DFT results

## ordered YTa0.5Nb0.5O4 [#5], neutral O self-interstitial (O_i), calculated in a cell of 24 atoms
DFT-LDA results
computed largest E_g near the Fermi energy: 3.140 eV
computed HOMO-LUMO gap: 3.140 eV

## ordered MgSn0.5Ge0.5O3 [#146], Sb replacing Sn (Sb_Sn), 1 of 4 replaced
DFT (PBE) results
computed largest E_g near the Fermi energy: 1.635 eV
computed HOMO-LUMO gap: 0.000 eV

## CuAu-ordered Ga0.5Al0.5N, neutral Ga vacancy (V_Ga), calculated in a cell of 32 atoms
PBEsol+D3 results
computed largest E_g near the Fermi energy: 2.168 eV
computed HOMO-LUMO gap: 0.451 eV

## rutile (TiO2), ε_biaxial = -1.2%, strain plane (001)
GFN1-xTB (tight binding) results
computed largest E_g near the Fermi energy: 1.552 eV
computed HOMO-LUMO gap: 1.552 eV
expt.: unstrained TiO2 (rutile, P42/mnm): band gap = 3.02 eV (indirect)

## ordered In0.75Ga0.25As [#215], neutral As-on-Ga antisite (As_Ga), calculated in a cell of 32 atoms
DFT (PBE) results
computed largest E_g near the Fermi energy: 0.348 eV
computed HOMO-LUMO gap: 0.348 eV
expt.: undoped In0.75Ga0.25As (alloy, F-43m): band gap = 0.57 eV (12 K, band-to-band photoluminescence peak)

## ordered Na0.5Li0.5NbO3 [#146], neutral Li vacancy (V_Li), calculated in a cell of 40 atoms
HSEsol results
computed largest E_g near the Fermi energy: 4.124 eV
computed HOMO-LUMO gap: 0.000 eV
M_tot per cell: 1 Bohr magnetons
largest local spin magnetic moment μ_spin: 0.131 Bohr magnetons

## Si6CN7 [#1], intermediate defect pair
PBEsol0 results
computed largest E_g near the Fermi energy: 2.679 eV
computed HOMO-LUMO gap: 2.429 eV
largest local spin magnetic moment μ_spin: 0.388 Bohr magnetons

## MgSiO3 [#12], N replacing O (N_O) (site 3 of 3), 1 of 18 replaced
HSE06@PBE results
remark: doubtful
computed largest E_g near the Fermi energy: 2.676 eV
expt.: undoped MgSiO3 (enstatite, Pbca): band gap = 8.8 eV (300 K, normal-incidence specular reflectance)

## SnSi5C6 [#156], Ga replacing Si (Ga_Si) (site 5 of 5), 1 of 20 replaced
optB88-vdW results
computed largest E_g near the Fermi energy: 1.358 eV
computed HOMO-LUMO gap: 0.000 eV

## hexagonal La2O3, ε_biaxial = +1%, strain plane (0001)
HSE06@PBE results
computed largest E_g near the Fermi energy: 5.518 eV
computed HOMO-LUMO gap: 5.518 eV
expt.: unstrained La2O3 (P-3m1): band gap = 6.0 eV

## ordered Hf0.5Zr0.5S2 [#164], Ti replacing Zr (Ti_Zr), 1 of 9 replaced
HSE06 hybrid DFT results
computed largest E_g near the Fermi energy: 1.424 eV
computed HOMO-LUMO gap: 1.424 eV

## NbVMoO8 [Cm]
PBE0 results
computed largest E_g near the Fermi energy: 2.923 eV
computed HOMO-LUMO gap: 2.923 eV

## chalcopyrite LiInTe2, neutral Te vacancy (V_Te), calculated in a cell of 32 atoms
DFT (PBE) results
computed largest E_g near the Fermi energy: 1.099 eV
computed HOMO-LUMO gap: 1.099 eV
expt.: undoped LiInTe2 (tetragonal, I-42d): band gap = 1.5 eV (direct)

## ordered Mg0.5Zn0.5O [#65], neutral O vacancy (V_O) (site 2 of 2), calculated in a cell of 32 atoms
DFT (PBE) results
computed largest E_g near the Fermi energy: 2.095 eV
computed HOMO-LUMO gap: 2.095 eV
expt.: Mg0.5Zn0.5O (alloy): band gap = 4.5 eV (film, metastable solid solution)

## rutile GeO2 [#136], F replacing O (F_O), 1 of 16 replaced
DFT (PBEsol) results
computed largest E_g near the Fermi energy: 0.982 eV
computed HOMO-LUMO gap: 0.000 eV
expt.: undoped GeO2 (rutile, P42/mnm): band gap = 4.68 eV (10 K, optical absorption)

## La2GaAlO6 [R-3]
DFT (PBE) results
computed largest E_g near the Fermi energy: 4.349 eV
computed HOMO-LUMO gap: 4.349 eV